formula; symmetry; system; method; remark; ionization energy [eV]; measured
AsBrPt; P3m1, No. 156; nanosheet, 3L; PBE+D3(BJ); doubtful: the smearing may have much effect on the result; 5.4; -
WS2; P63/mmc; sheet, 3 layers; HSE06; -; 5.5; WS2 (R3m): ionisation energy 5.74 eV (film, 1 layer)
Janus SnSSe; P3m1; sheet, 1 layer; r2SCAN+rVV10; doubtful; 6.6; -
cadmium mercury sulfide CdHgS2; R3m, No. 160; (11-20) slab, 4.1 Å slab; HSE06@PBE; -; 6.3; -
MgCdSe2; I-42d; (110) surface, 10.6 Å film; PBE+D3(BJ); -; 6.0; -
rutile GeO2 (001) surface; -; 4.3 Å slab; HSE06@PBE; -; 8.2; -
barium strontium oxide BaSrO2; -; film, in (11-20) orientation,, thickness ≈ 8 Å, indexed as {110} in the underlying cubic cell; PBEsol; -; 3.0; -
pyrite-type CdS2 (001) surface; -; 12.6 Å slab; PBEsol; -; 5.0; -
wurtzite GaN (10-10) surface; -; 5.5 Å slab; LDA; -; 6.1; "GaN (P63mc): ionisation energy 7.5 eV (p-type; sum of electron affinity and band gap)"
chromium niobium oxide CrNbO4; I41md, No. 109; (110) slab, 4.7 Å slab; PBE; -; 5.8; -
CuCl; P42/ncm; sheet, 4 layers; LDA; -; 6.1; -
aluminum selenide AlSe; C2/m, No. 12; nanosheet, 5L; rev-vdW-DF2; -; 5.1; -
scandium zinc indium oxide ScZnInO4; R3m, No. 160; (11-20) slab, 6.8 Å slab; PBEsol; -; 5.5; -
BaPbSSe; R3m; (11-20) surface, 9.0 Å film; rSCAN; -; 4.3; -
BrCsF6 (11-20) surface; R-3, No. 148; 11.9 Å slab; r2SCAN+D3(BJ); -; 8.4; -
anatase HfO2 (001) surface; -; 13.2 Å slab; HSE06@PBE; -; 7.2; -
Si (001) surface; C2/m, No. 12; 17.3 Å layer with hydrogen surface passivation; HSE06@PBE; -; 5.2; -
rock-salt ClLi (110) surface; Fm-3m, No. 225; 19.7 Å slab; HSE06@PBE; -; 7.7; -
ClIK2 (11-20) surface; R-3m, No. 166; 11.4 Å slab; PBEsol+D3(BJ); -; 5.3; -
AsGa2In3Sb4 (11-20) surface; R3m, No. 160; 9.0 Å slab; revPBE+D3(BJ); -; 4.5; -
thallium oxide Tl2O; R-3m, No. 166; nanosheet, 4L; HSE03; -; 5.0; -
Ge2N2O; Cmc21; (010) surface, 8.8 Å film; PBEsol; -; 6.5; -
Al3As4In2P (010) surface; Imm2, No. 44; 8.2 Å slab; PBEsol; -; 5.1; -
w-InN (10-10) surface; -; 9.2 Å slab; HSEsol; -; 5.8; -